PBE run on palladium sesquioxide (No. 65) finished: incompressibility = 168 GPa
r2SCAN run on Au2 Cu3 Pd1 (No. 129) finished: incompressibility = 165 GPa
r2SCAN run on AlB2-type WB2 (P6/mmm) finished: incompressibility = 336 GPa; vs measured: WB2 (P63/mmc): bulk modulus 349 GPa (powder, ultrasonic)
r2SCAN+rVV10 run on Cs4 O12 Ra1 U3 (No. 8), nonmagnetic calculation finished: incompressibility = 57 GPa